Compound  Space group  Case  experiment  Theory  Mean atomic volume [Å^3/atom]
β-Ta  P4_2/mnm  -  Ta (P-421m): volume 18.44 Å³/atom (295 K, diffraction)  DFT-PBE  19
YAl3N4  Pm-3m  -  -  DFT-PBE  11
IrCuAl3  P3m1  -1.2% biaxial strain in the (10-10) plane  -  PET-MAD-S 1.6 (machine-learned potential)  15
ZrSSe  Cm  -  -  rVV10  25
wurtzite ZnTe  P63mc  -  volume 27.59 Å³/atom (diffraction)  PBE+D3  28
half-Heusler YPtBi  -  -  -  revPBE  26
CdZn2Te3  P6_3mc  -  -  DFT-PBE  32
InAlO3  R32  under biaxial strain of -0.5% in the (0001) plane  -  MACE-MPA-0 (machine-learned potential)  11